Simulation summary

## hexagonal close-packed platinum, +4.5% (0001) biaxial strain
PBEsol results
a: 2.850 Å
lattice constant c: 4.421 Å
ρ: 20.83 g/cc
nearest-neighbor distance averaged over all atoms: 2.756 Å
minimum distance from Pt to its nearest neighbors: 2.756 Å
longest center-to-vertex distance in the Pt coordination polyhedron: 2.850 Å
expt.: unstrained Pt (Fm-3m): density 21.45 g/cm³ (pure)

## Fe$_{2}$CoNi in P4/mmm, -0.5% (001) biaxial strain
MACE-MPA-0 (machine-learned potential) results
strain energy E$_{s}$: 0.233 meV atom⁻¹
half-trace of the in-plane stress tensor (compression negative): -0.617 GPa

## carborundum in P6$_{3}$/mmc, 8 GPa
rev-vdW-DF2 results
volume per atom: 13 A^3/atom
expt.: SiC (R3m) at ambient pressure: volume 10.35 Å³/atom (diffraction)

## Ba$_{2}$BiNbO$_{6}$ in Pmm2
PBE results
electron effective mass m*: 1.53 m0

## In$_{2}$AsSb in P3m1, ε_[0001] = -3%, uniaxial
PET-OMat-S (machine-learned potential) results
volume per atom: 33 A^3/atom

## Sc$_{2}$InGaO$_{6}$ in R3, ε_[1$\bar{1}$00] = +3%, uniaxial
r²SCAN results
frequency of the lowest Γ-point optical mode (negative values denote imaginary frequencies): 149.3 cm⁻¹
average high-frequency dielectric constant: 4.352
polarization-averaged long-wavelength refractive index: 2.086

## aluminium antimonide in P6$_{3}$/mmc, 0.5 GPa
r2SCAN+SOC results
remark: doubtful: it includes the strain energy of another functional's geometry
H − H$_{WZ}$: 249.0 meV atom⁻¹

## wurtzite aluminium arsenide in P6$_{3}$mc, in the GaAs lattice
PBE results
calculated bandgap: 1.6 eV
expt.: unstrained AlAs (F-43m): band gap 2.16 eV (298 K)

## H4NF in P63mc
PBE+D3 results
second-order elastic constant C$_{33}$: 48.70 GPa
second-order elastic constant C$_{44}$: 4.88 GPa
Poisson's ratio (Hill): 0.419
longitudinal sound velocity v$_{l}$ (polycrystalline): 6.439 km/s
polycrystalline shear wave velocity: 2.397 km/s
Debye temperature Θ$_{D}$ from the average sound velocity: 375.9 K

## CuCrSbO$_{4}$ in Imma
PBE+U results
magnetic moment per atom: 0.4 Bohr magnetons per atom

## HfSnS$_{2}$Se$_{2}$, 2D form, uniaxial strain ε$_{yy}$ = +1%, y in-plane and ⊥ shortest lattice vector
MS2 results
remark: doubtful
electron affinity: 6.2 eV

## AgFeP in P$\bar{6}$2m
PBE results
volume per atom: 15 A^3/atom